First-principles data

Formula & Symmetry & System & Method & Remark & Result & observed \\
\hline
NbAuAl & I4mm & - & PBEsol & - & lowest zone-center optical phonon frequency (negative if imaginary) 114.5 1/cm; phonon resistivity ρ$_{ph}$ perpendicular to c at T = 300 K 36.49 μΩ-cm; c-axis electron-phonon resistivity at 300 K 84.57 μΩ-cm; electron-phonon coupling constant λ 0.794; 300 K electron mean free path 3.910 nm & - \\
orthorhombic barium disulfide & Immm & - & PBEsol & - & V/N 29.3 Å3/atom & BaS2 (C2/c): volume 29.04 Å³/atom (diffraction) \\
Ti2PtAu & Cmmm & - & PBEsol & - & V/N 15.5 Å3/atom & - \\
trigonal In$_6$NP$_4$As & P3m1 & pressure: 1 GPa & PBEsol & - & lowest zone-center optical phonon frequency (negative if imaginary) 29.87 1/cm & - \\
CaTaNO2 & #140 & - & r²SCAN & - & enthalpy of formation -2.63 eV/atom & - \\
orthorhombic Mg$_2$NiO$_3$ & Immm & - & PBEsol & doubtful & electron band mass 1.43 m_e & - \\
Zr2PdAs3 & P-4m2 & - & r2SCAN+SOC & - & V/N 18.9 Å3/atom & - \\
trigonal HgZn$_3$Te$_4$ & P3m1 & - & LDA & - & electron band mass 0.06 m_e & - \\
monoclinic Sn$_4$Ge$_2$Si$_3$C$_3$ & Cm & - & PBEsol & - & density of states N(E) averaged over approximately E$_F$ ± 0.4 eV 0.217 states/eV per atom; VRH shear modulus G 42.26 GPa; Young's modulus (Voigt–Reuss–Hill average) 109.0 GPa; highest phonon frequency at q = 0 for the cell used in the calculation 596.4 1/cm; energy of mixing ΔE$_{mix}$ (reference states: Ge$_2$SiC and Sn$_2$SiC, both in space group P3m1) 7.361 meV per atom; Poisson's ratio (Voigt–Reuss–Hill average) 0.289 & - \\
CuPt-ordered GaAlAs$_2$ & R3m & - & HSE06 & - & theoretical lowest direct bandgap 1.748 eV & - \\
hexagonal CsScS$_2$ & P6$_3$/mmc & uniaxial ε_[1$\bar{1}$00] = -4.5%, ε$_⊥$ = 0 & HSE06 & without LO-TO splitting & highest Γ-point phonon frequency 390 1/cm & - \\
tetragonal AgPtPd$_2$ & P4/mmm & in the unit cell of MgPtPd$_2$ & r²SCAN & - & mean nearest-neighbor separation 2.772 angstrom; average distance from the Ag site to its 12 nearest neighbors 2.780 angstrom & - \\
rhombohedral LuLaO$_2$ & R$\bar{3}$m & - & MS0 & - & density of states N(E) averaged over approximately E$_F$ ± 0.2 eV 0.184 states/eV per atom & - \\
tetragonal Cs$_2$O$_8$IBr & I$\bar{4}$m2 & - & PBEsol & - & highest phonon frequency at q = 0 for the cell used in the calculation 868.1 1/cm & - \\
orthorhombic titanium trialuminide & Pmmm & - & SG4 & - & V/N 16.0 Å3/atom & - \\
beta-GaS & P63/mmc & started as P63/mmc & r2SCAN+D3(BJ) & - & theoretical lowest direct bandgap 2.228 eV & smallest direct gap 2.83 eV (single crystal, 298 K, E0 reflection peak at zone centre, possibly excitonic, same for both polarizations) \\
RbAuTeSe2 & C2/c & - & r²SCAN & - & harmonic mean of the directional hole effective masses 0.709 m_e; highest phonon frequency at q = 0 for the cell used in the calculation 229.1 1/cm & - \\
orthorhombic CdZn$_3$S$_4$ & Amm2 & - & LDA & doubtful: it includes the strain energy of another functional's geometry & enthalpy of formation -0.81 eV/atom & - \\
tetragonal AgTlSiSe$_4$ & I$\bar{4}$ & - & HSE06 & - & enthalpy of formation -0.38 eV/atom & - \\
orthorhombic Hf$_2$Pd$_3$PtAu$_2$ & C222 & - & RPA@r2SCAN & - & enthalpy of formation -0.80 eV/atom & - \\
tetragonal Hf$_2$TiNbN & P4/mmm & - & r²SCAN & - & K$_0$ 173 GPa & - \\
monoclinic CaHOAt & C2/m & - & PBEsol & - & K$_0$ 28 GPa & - \\
MgPd2Ag & Fm-3m & - & r²SCAN & - & electron-phonon coupling constant λ 0.106; 300 K electron mean free path 47.84 nm & - \\
Pd4AuIn & C2/m & at 9 GPa & HSE06 & - & V/N 15.3 Å3/atom & - \\